DFT results

InSiTe2S (C2), at 2 GPa
functional: HSE06+D3(BJ)
V/N: 25.1 A^3/atom

LaAu2Si2 (I4/mmm)
functional: PBEsol
V/N: 19.1 A^3/atom
lab value: volume 19.15 Å³/atom (diffraction)